AlAsO4 (P3121): calculated and measured properties

### Density
| source | value | notes |
|---|---|---|
| r2SCAN0 | 3.36 g/cm³ | calculated |
| DFT (PBEsol) | 3.305 g/cm³ | calculated |
| DFT (r2SCAN) | 3.34 g/cm³ | calculated |
| DFT (PBE) | 3.149 g/cm³ | calculated |
| hybrid DFT (HSE06) | 3.229 g/cm³ | calculated |
| r2SCAN+rVV10 | 3.45 g/cm³ | calculated |
| r2SCAN+D4 | 3.42 g/cm³ | calculated |
| expt. | 3.32 g/cm³ | alarsite |

### Lattice constant c
| source | value | notes |
|---|---|---|
| DFT (PBEsol) | 11.33 Å | calculated |
| hybrid DFT (HSE06) | 11.33 Å | calculated |
| DFT (r2SCAN) | 11.27 Å | calculated |
| DFT (PBE) | 11.47 Å | calculated |
| expt. | 11.24 Å | hexagonal |
| expt. | 11.234 Å | diffraction |
| expt. | 11.215 Å | α-quartz structure, 173 K, diffraction |

### Volume
| source | value | notes |
|---|---|---|
| DFT (PBEsol) | 13.89 Å³/atom | calculated |
| DFT (LDA) | 12.8 Å³/atom | calculated |
| r2SCAN+D4 | 13.41 Å³/atom | calculated |
| SevenNet-0 (machine-learned potential) | 14.5 Å³/atom | calculated |
| DFT (r2SCAN) | 13.74 Å³/atom | calculated |
| MACE-MPA-0+D3(BJ) (machine-learned potential) | 13.95 Å³/atom | calculated |
| PET-OMat-S+D3(BJ) (machine-learned potential) | 13.77 Å³/atom | calculated |
| vdW-DF2 | 14.49 Å³/atom | calculated |
| SevenNet-l3i5 (machine-learned potential) | 14.51 Å³/atom | calculated |
| DFT (PBE) | 14.58 Å³/atom | calculated |
| SevenNet-0+D3(BJ) (machine-learned potential) | 13.63 Å³/atom | calculated |
| r2SCAN+rVV10 | 13.32 Å³/atom | calculated |
| SevenNet-l3i5+D3(BJ) (machine-learned potential) | 13.69 Å³/atom | calculated |
| hybrid DFT (HSE06) | 14.22 Å³/atom | calculated |
| expt. | 13.61 Å³/atom | 173 K, diffraction |
| expt. | 13.63 Å³/atom | 293 K, diffraction |
| expt. | 13.66 Å³/atom | diffraction |

### Bulk modulus
| source | value | notes |
|---|---|---|
| DFT (r2SCAN) | 35 GPa | calculated |
| r2SCAN+rVV10 | 38 GPa | calculated |
| expt. | 36 GPa | low-quartz type, single crystal, single-crystal X-ray diffraction in diamond-anvil cell |

### Lattice constant a
| source | value | notes |
|---|---|---|
| DFT (PBE) | 5.14 Å | calculated |
| hybrid DFT (HSE06) | 5.107 Å | calculated |
| DFT (r2SCAN) | 5.034 Å | calculated |
| DFT (PBEsol) | 5.049 Å | calculated |
| expt. | 5.03 Å | trigonal |
| expt. | 5.04 Å | quartz type (C8) |

### Formation energy
| source | value | notes |
|---|---|---|
| vdW-DF2 | -2.207 eV/atom | calculated |
| r2SCAN+rVV10 | -2.206 eV/atom | calculated |
| MACE-MPA-0+D3(BJ) (machine-learned potential) | -2.163 eV/atom | calculated |
| r2SCAN+D4 | -2.205 eV/atom | calculated |
| DFT (PBEsol) | -2.016 eV/atom | calculated |
| SevenNet-0+D3(BJ) (machine-learned potential) | -2.026 eV/atom | calculated |
| DFT (LDA) | -2.115 eV/atom | calculated |
| DFT (PBE) | -1.968 eV/atom | calculated |
| DFT (r2SCAN) | -2.175 eV/atom | calculated |
| the RPA on formation and cohesion (on r2SCAN's orbitals) | -2.29 eV/atom | calculated |
| MACE-MPA-0 (machine-learned potential) | -2.154 eV/atom | calculated |
| r2SCAN0 | -2.231 eV/atom | calculated |
| SevenNet-0 (machine-learned potential) | -2.014 eV/atom | calculated |
| expt. | -1431.1 kJ/mol, or -2.4721 eV/atom | formation enthalpy, 298.15 K |